PBEsol+D3(BJ) run on SnF4 (tin fluoride) (I-43m), at 6 GPa finished: volume per atom = 11 Å³ per atom; vs observed: SnF4 (I4/mmm) at ambient pressure: volume 13.01 Å³/atom (diffraction)
hybrid DFT (HSE06) run on stannite Cu2CdSnSe4 finished: volume per atom = 25 Å³ per atom; vs observed: volume 24.26 Å³/atom (diffraction)